First-principles data

| compound | space group | system | functional | remark | result | lab value |
|---|---|---|---|---|---|---|
| hexagonal B<sub>2</sub>Re | - | neutral oxygen interstitial, 54-atom supercell | PBEsol | - | DOS near E<sub>F</sub> (about ±0.4 eV) 0.205 states/eV per atom | - |
| Se<sub>4</sub>Ti<sub>3</sub> | P6<sub>3</sub>/m, hexagonal | - | GFN1-xTB (tight binding) | doubtful: it relaxed to a cell whose proportions differ from the given one's by over 8% | DOS near E<sub>F</sub> (about ±0.4 eV) 2.354 states/eV per atom | - |
| CoFe<sub>6</sub>Mn | P4/mmm, tetragonal | substitutional palladium impurity at the cobalt site, 1 in every 4 substituted | PBE | - | DOS near E<sub>F</sub> (about ±0.4 eV) 0.972 states/eV per atom; spin polarisation in the vicinity of the Fermi level 16.46 %; M<sub>tot</sub> per cell 64.79 μB; largest local magnetic moment (spin contribution) 2.426 μB | - |
| PbPd<sub>2</sub>Y<sub>2</sub> | P4/mbm, tetragonal | neutral lead vacancy defect, 30-atom supercell | PBEsol | - | DOS near E<sub>F</sub> (about ±0.4 eV) 0.578 states/eV per atom | - |
| C<sub>2</sub>MoSi | P3m1, trigonal | substitutional aluminum impurity at the silicon site (site 2 of 2), 1 in every 8 substituted | r2SCAN | - | DOS near E<sub>F</sub> (about ±0.4 eV) 0.400 states/eV per atom | - |
| PtBiTe | P213 | Se substituting for Te, 1 in 8 | LDA | - | DOS near E<sub>F</sub> (about ±0.4 eV) 0.450 states/eV per atom | - |
| dhcp Al | - | substitutional lead (site 1 of 2), +2% (0001) epitaxial strain, dopant fraction 1/36 | PBE | - | DOS near E<sub>F</sub> (about ±0.4 eV) 0.408 states/eV per atom | - |
| BiSb<sub>5</sub>Tl<sub>6</sub> | P-4m2, tetragonal | substitutional titanium impurity at the thallium site (site 2 of 3), 1 in every 12 substituted | PBE | - | DOS near E<sub>F</sub> (about ±0.4 eV) 0.309 states/eV per atom | - |
| MgCu2ZrC2 | P4/mmm | - | PBE | - | DOS near E<sub>F</sub> (about ±0.4 eV) 0.477 states/eV per atom; isotropic shear modulus μ (Hill approximation) 67.29 GPa; Young's modulus E in the Hill approximation 173.7 GPa; elastic constant C<sub>11</sub> 260.8 GPa; elastic constant C<sub>12</sub> 62.75 GPa; elastic constant C<sub>13</sub> 61.49 GPa | - |
| CGe<sub>4</sub>Si<sub>3</sub> | R3m, rhombohedral | substitutional gallium impurity at the silicon site (site 1 of 3), 1 in every 12 substituted | GFN1-xTB (tight binding) | - | DOS near E<sub>F</sub> (about ±0.4 eV) 0.217 states/eV per atom | - |
| Co<sub>2</sub>Li | P6<sub>3</sub>/mmc, hexagonal | - | r2SCAN | - | DOS near E<sub>F</sub> (about ±0.4 eV) 0.671 states/eV per atom; spin polarisation in the vicinity of the Fermi level -64.04 %; largest local magnetic moment (spin contribution) 1.942 μB | - |
| MoSi<sub>4</sub>W | P-1, triclinic | - | PBE | - | DOS near E<sub>F</sub> (about ±0.4 eV) 0.126 states/eV per atom | - |
| Mo3ReTe8 | Pmm2 | neutral Mo vacancy (site 3 of 3), 24-atom cell | r²SCAN+rVV10 | - | DOS near E<sub>F</sub> (about ±0.4 eV) 0.437 states/eV per atom | - |
| HfSe<sub>4</sub>Ta | - | substitutional chlorine impurity at the selenium site (next to 1 Hf and 2 Ta) in a sheet, 12.5% Cl-doped, at an in-plane biaxial strain of -3% | PBEsol | - | DOS near E<sub>F</sub> (about ±0.4 eV) 0.395 states/eV per atom | - |
| rock-salt VO | Fm-3m | Mo substituting for V, 1 in 16 | PBEsol | - | DOS near E<sub>F</sub> (about ±0.4 eV) 1.185 states/eV per atom | - |
| fcc Co | - | - | r2SCAN | - | DOS near E<sub>F</sub> (about ±0.4 eV) 0.741 states/eV per atom; spin polarisation in the vicinity of the Fermi level -66.15 %; largest local magnetic moment (spin contribution) 1.875 μB | Co (cubic close-packed (fcc), nanocrystalline, Fm-3m): ordered moment 1.8 μB (film, 21.6 nm, for Co, 300 K, SQUID magnetometry) |
| MoS<sub>4</sub>Ta | P-3m1, trigonal | substitutional antimony impurity at the sulfur site (site 1 of 4), 1 in every 24 substituted | rev-vdW-DF2 | doubtful: the average over energy may be far from the value at the Fermi level itself, and can even change the other way | DOS near E<sub>F</sub> (about ±0.4 eV) 0.301 states/eV per atom | - |
| P | Cmce, orthorhombic | substitutional selenium, 1 in every 24 substituted | LDA | - | DOS near E<sub>F</sub> (about ±0.4 eV) 0.182 states/eV per atom | - |
| Co<sub>3</sub>Fe<sub>2</sub>Ni<sub>2</sub>Pt | R3m, rhombohedral | - | PBE | - | DOS near E<sub>F</sub> (about ±0.4 eV) 1.100 states/eV per atom; spin polarisation in the vicinity of the Fermi level -65.56 %; largest local magnetic moment (spin contribution) 2.712 μB | - |
| W3Mo2 | Fmmm | Nb substituting for W (next to 2 Mo and 6 W), 4.76% Nb | r²SCAN+SOC | - | DOS near E<sub>F</sub> (about ±0.4 eV) 0.471 states/eV per atom | - |
| AlCTi<sub>2</sub> MAX phase | - | neutral aluminum antisite on the titanium site, 32-atom supercell | LDA | - | DOS near E<sub>F</sub> (about ±0.4 eV) 0.420 states/eV per atom | - |
| δ-TiH2 | Fm-3m | - | vdW-DF2 | - | DOS near E<sub>F</sub> (about ±0.4 eV) 0.495 states/eV per atom | - |
| CsSi | Cmcm | neutral Cs vacancy, 36-atom cell | PBEsol | doubtful | DOS near E<sub>F</sub> (about ±0.4 eV) 0.520 states/eV per atom | - |
| L21-AlNi<sub>2</sub>Ti | - | neutral aluminum vacancy defect, 32-atom supercell | PBE | - | DOS near E<sub>F</sub> (about ±0.4 eV) 0.809 states/eV per atom | - |